Calculated properties

Within DFT (r2SCAN), Ce₃Au₂Sb₃ [P6₃/mmc] is found to have a cell volume per atom of 28.4 Å^3/atom. AgSbS [Pnma] was studied in r2SCAN+rVV10, where its cell volume per atom equals 26.6 Å^3/atom. Within r2SCAN+U, Y₅Mo₂O₁₂ [C2] is found to have a cell volume per atom of 13.2 Å^3/atom. Experiment gives Y5Mo2O12 (C2/m) a volume of 13.10 Å³/atom (diffraction). BaPdHf₇O₁₆ [P1] was studied in r2SCAN0, where its cell volume per atom equals 12.5 Å^3/atom. half-Heusler MgAuSn was studied in DFT (r2SCAN), where its cell volume per atom equals 22.2 Å^3/atom. As measured, it has a volume of 21.95 Å³/atom (diffraction). Within DFT (r2SCAN), Mg₃Pt₂In [Fd3̄m] is found to have a cell volume per atom of 18.9 Å^3/atom. Ta₂₄B₆OTe₄₇ [Pm] (no spin) was studied in r2SCAN+rVV10, where its cell volume per atom equals 26.1 Å^3/atom. Al₆C₃N₂ [R3̄m] was studied in DFT (r2SCAN), where its cell volume per atom equals 11.1 Å^3/atom. In experiments on Al6C3N2 (R3m), the volume is 11.08 Å³/atom (diffraction). Within DFT (r2SCAN), HfPdAu2 [Pmmn] is found to have a cell volume per atom of 17.2 Å^3/atom. Within r2SCAN+rVV10, Tl2SnCl6 [Fm-3m] is found to have a cell volume per atom of 26.7 Å^3/atom. As measured, it has a volume of 27.53 Å³/atom (diffraction). Within MS2, YMg4Pd [Pmma] is found to have a cell volume per atom of 22.2 Å^3/atom. Ga₂AlAsSe₃ [P1] was studied in DFT (r2SCAN), where its cell volume per atom equals 24.2 Å^3/atom. La₆Ir₃Zn [P2₁/m] was studied in DFT (r2SCAN), where its cell volume per atom equals 30.2 Å^3/atom. HgZnGe2Sb4 [I-4] was studied in r2SCAN+rVV10, where its cell volume per atom equals 29.5 Å^3/atom. Within r2SCAN+rVV10, Hg₃Cd₈WSe₁₂ [P1] is found to have a cell volume per atom of 28.4 Å^3/atom. MoCr4 [I4/m] was studied in DFT (r2SCAN), where its cell volume per atom equals 13.5 Å^3/atom. Within DFT (r2SCAN), ThAlGe [I41md] is found to have a cell volume per atom of 22.5 Å^3/atom. Within DFT (r2SCAN), Rb₂MnO₄ [Pnma] is found to have a cell volume per atom of 18.3 Å^3/atom. Ca2Pt2Zn [Immm] was studied in DFT (r2SCAN), where its cell volume per atom equals 20.9 Å^3/atom. Ca₂Co₁₂P₇ [P6̄] was studied in DFT (r2SCAN), where its cell volume per atom equals 11.8 Å^3/atom. In the lab, Ca2Co12P7 (P-6) shows a volume of 12.17 Å³/atom (diffraction). Within DFT (r2SCAN), Ca₅Al₂Sb₆ [Pbam] is found to have a cell volume per atom of 29.3 Å^3/atom. CuHg₂AlSe₄ [I4̄] was studied in r2SCAN+rVV10, where its cell volume per atom equals 24.8 Å^3/atom. Sc₅As₃ [Pnma] was studied in DFT (r2SCAN), where its cell volume per atom equals 19.8 Å^3/atom. Within DFT (PBEsol), pyrochlore Sm₂Ti₂O₇ is found to have a cell volume per atom of 12.0 Å^3/atom.